crystal; symmetry; system; measured; method; remark; result
Rb4SnO4; P-1; +1% uniaxial strain along [100]; -; DFT-PBE; -; calculated direct band gap 2.244 eV
trigonal Pt3SSe5; P3m1; -; -; DFT (LDA); -; electronic density of states near the Fermi level (within about 0.2 eV) 0.236 states/eV per atom
tetragonal Co6TaTi; P4/mmm; +3.6% [100] uniaxial strain; -; EAM (force field); -; "E_strained − E_unstrained 5.201 meV atom⁻¹; σ_uniaxial (tensile > 0) 3.770 GPa"
TeMoN3F3; Cm; -; -; PET-OMat-S (machine-learned potential); -; lowest zone-centre optic mode frequency (negative when imaginary) 23.78 cm⁻¹
CaZr4O8; R-3m; -; -; vdW-DF; doubtful: it includes the strain energy of another functional's geometry; formation enthalpy -3.2 eV/atom
monoclinic FeP2S6V; C2; +1% (001) biaxial strain; -; DFT-HSE06; -; net magnetic moment μ 0.1 μB/atom
rhombohedral Au4Y3; R-3; -; -; DFT (LDA); -; calculated band gap E_g 0.0 eV
tetragonal Cu2HfSc; P4/mmm; -; -; DFT-PBEsol; without LO-TO splitting; top zone-centre optical mode 220 cm⁻¹
trigonal Co2Fe3Ni; P-3m1; -; -; DFT-PBE; -; "electronic density of states near the Fermi level (within about 0.2 eV) 1.197 states/eV per atom; spin polarization near the Fermi level -75.36 %; maximum local spin moment 2.719 μB"
ZrTi2CoSi4; Pm; -; -; DFT-PBEsol; -; mean bond length between the Co site and its 6 nearest neighbours 2.331 Å
marcasite iron disulphide; Pnnm; +1.5% (001) biaxial strain; unstrained FeS2 (Pnnm): volume 13.61 Å³/atom (diffraction); PET-OMat-S (machine-learned potential); -; average volume per atom 14 Å³/atom
α-silicon nitride; P31c; -; volume 10.49 Å³/atom (diffraction); DFT-r2SCAN; -; average volume per atom 10 Å³/atom
L12 AgPt3; -; -; -; PW91; doubtful; Fermi velocity averaged over the Fermi surface 3.773 10⁵ m/s
Ga3AlAs2Bi2; Cm; -; -; DFT-r2SCAN; -; lowest zone-centre optic mode frequency (negative when imaginary) 37.16 cm⁻¹
orthorhombic Ag2AlCu2; Immm; +1.2% (100) biaxial strain; -; DFT-r2SCAN; -; average volume per atom 15 Å³/atom
ZrSi5C3Ge3; P3m1; -; -; PET-OMat-S (machine-learned potential); -; formation enthalpy 0.2 eV/atom
orthorhombic HfO6Zr2; Immm; 16 GPa; -; DFT-PBEsol; -; electron effective mass 0.73 mₑ
TaWC2; R-3m; +1.12% shear strain between [11-20] and [0001]; -; DFT (LDA); -; "mean nearest-neighbor separation 2.172 Å; shortest W–neighbor distance in the first coordination shell 2.166 Å; largest W–ligand distance in the first coordination shell 2.187 Å"
cubic Cs2HgSe; Fm-3m; at the lattice parameters of Cs2HgTe; -; PET-OMAD-S+D3(BJ) (machine-learned potential); -; "G_VRH 7.25 GPa; E_Hill 17.86 GPa; single-crystal elastic constant C11 16.90 GPa; single-crystal elastic constant C12 8.23 GPa; single-crystal elastic constant C44 10.21 GPa; ν_H 0.232"
SSeTi; -; two-dimensional (2D) nanosheet; -; PET-OMat-S (machine-learned potential); -; lowest zone-centre optic mode frequency (negative when imaginary) 74.15 cm⁻¹
InGa3As3Sb; Cm; +3% uniaxial strain along [001]; -; DFT (LDA); -; average volume per atom 26 Å³/atom
Na2FeGaF7; Imma; -; -; PBE+U; -; net magnetic moment μ 0.0 μB/atom
hexagonal AgBa3N; P63/mmc; -; -; optB88-vdW; -; average volume per atom 33 Å³/atom
orthorhombic ordered Ga0.2Al0.8As; Imm2; -; -; PET-MAD-S 1.6+D3(BJ) (machine-learned potential); -; "G_VRH 40.32 GPa; E_Hill 101.4 GPa; ν_H 0.257; Vickers hardness (empirical model) 6.088 GPa; polycrystalline longitudinal sound velocity 5.507 km/s; shear sound speed (polycrystalline) 3.149 km/s"